Simulation summary

1. La2Pt2In [P4/mbm]: r2SCAN net magnetic moment 0.0 μB/atom
2. beta-Li2TiO3: HSE06 calculated band gap 4.9 eV
3. ZnSnF6 (zinc tin fluoride) [Pn-3]: a hybrid's calculation of manganese's light (HSE06 ΔSCF on r2SCAN+U's structure, scaled to measurement) energy of Mn²⁺'s emission 2.28 eV
4. LiZnPS4 [I-4]: r2SCAN net magnetic moment 0.0 μB/atom
5. Cs3Cu3Nb2Te8 [C2/c]: r2SCAN+rVV10 net magnetic moment 0.0 μB/atom
6. LuOsGe (lutetium osmium germanide) [P-62m], (11-21) surface: RPBE adsorption energy of whole N2 in RPBE -0.42 eV
7. BaPt3 [R-3m]: r2SCAN formation energy -0.7 eV/atom
8. Ba3V2O8 (barium vanadium oxide) [R-3m]: r2SCAN net magnetic moment 0.0 μB/atom